Simulation summary

## Ni4ZnCdO8 [I-4, #82]
PBEsol+U results
largest spin moment on one atom: 1.102 μB

## Co3Al2GeO8 [Imm2]
WC results
largest spin moment on one atom: 2.357 μB

## La2FeAlO6 [R-3], (11-20) surface, 11.1 Å film
DFT (PBE) results
remark: not the ground state
largest spin moment on one atom: 3.746 μB

## CrMn2O6, sheet
WC results
largest spin moment on one atom: 2.533 μB

## LiMnVO4 [Cmcm, #63]
r2SCAN meta-GGA results
remark: not the ground state
largest spin moment on one atom: 4.078 μB

## HfTiV2O8, freestanding sheet
DFT-LDA results
largest spin moment on one atom: 0.856 μB

## NiBr2 [R-3m, #166], freestanding sheet, 3-layer slab
rVV10 results
largest spin moment on one atom: 1.410 μB

## wurtzite MgTe [P63mc, #186], Cu_i^{×}, 36-atom simulation cell, -0.75% equibiaxial strain parallel to (0001)
B3LYP results
largest spin moment on one atom: 0.155 μB

## O'3-NaNiO2 [C2/m], (100) surface, 10.0 Å film
LDA+U results
largest spin moment on one atom: 1.077 μB

## VMo3Co4Si4 [P-43m]
DFT (PBE) results
largest spin moment on one atom: 0.546 μB
energy of mixing from VCoSi and MoCoSi in the F-43m structure: -1.689 meV/atom

## perovskite CaRuO3(100) surface, thickness t = 8.3 Å
DFT (PBEsol) results
remark: doubtful
largest spin moment on one atom: 0.874 μB

## Mn2CoAu [P4/mmm], (110) surface, 4.2 Å film
DFT (PBE) results
remark: not the ground state
largest spin moment on one atom: 3.586 μB

## rutile TiO2, N_O, 1 out of 16
DFT (PBE) results
remark: doubtful
largest spin moment on one atom: 0.478 μB

## hexagonal La2O3, N_O (6-fold site), 1-in-18 doping, with +1.5% equibiaxial strain parallel to (0001)
DFT (PBEsol) results
remark: doubtful
largest spin moment on one atom: 0.277 μB

## WSSe, Bi substituting for S in a sheet, 1 in 12
HSE06 hybrid DFT results
largest spin moment on one atom: 0.157 μB

## BaSrCuO2Br [R3m, #160], K_Ba, 1 out of 4
DFT-LDA results
largest spin moment on one atom: 0.150 μB

## LiErO2 [I41/amd]
revTPSS results
largest spin moment on one atom: 2.739 μB

## Cu3In2AlO6 [C2/m, #12], V_In^{×}, 36-atom simulation cell
DFT (PBEsol) results
largest spin moment on one atom: 0.224 μB

## cubic CsI, V_I^{×}, 32-atom simulation cell
DFT (PBE) results
largest spin moment on one atom: 0.005 μB

## HgMnO3 [Pm-3m, #221]
PBE+U results
largest spin moment on one atom: 2.955 μB

## Hf3Co3Ge2Si [P-6]
DFT (PBEsol) results
remark: doubtful
largest spin moment on one atom: 0.137 μB

## Co3Cl5Br [Cm]
TASK results
largest spin moment on one atom: 2.633 μB

## NiCO3 [R-3c, #167]
DFT (PBE) results
largest spin moment on one atom: 1.592 μB
measured: ordered moment = 1.9 μB (for Ni, at 4.5 K, by neutron diffraction, on a powder)

## CaH2O2 [P-3m1], N substituting for O, 1 in 12
r²SCAN+D3(BJ) results
remark: doubtful
largest spin moment on one atom: 0.613 μB

## MnCoNi2 [Pmmm], (110) surface, 6.2 Å film
DFT (PBE) results
largest spin moment on one atom: 3.679 μB

## MnCo3O4 [C2/m, #12]
HSE06 hybrid DFT results
largest spin moment on one atom: 3.655 μB

## AgCrS2(11-20) surface [R3m, #160], thickness t = 5.2 Å
DFT (PBEsol) results
largest spin moment on one atom: 2.951 μB

## RuCo3Si4 [R3]
WC results
largest spin moment on one atom: 0.214 μB

## rutile-type VF2
HSE06 hybrid DFT results
largest spin moment on one atom: 2.726 μB

## VSn4S10 [C2/m, #12], freestanding sheet, 2-layer slab
r2SCAN meta-GGA results
largest spin moment on one atom: 1.056 μB

## Cs2PbO3 [Cmcm, #63], N_O (3-fold site), doped with 16.7% nitrogen
DFT (PBEsol) results
remark: doubtful
largest spin moment on one atom: 0.613 μB

## ReAg2Cl6 [R-3, #148]
rVV10 results
remark: not the ground state
largest spin moment on one atom: 1.742 μB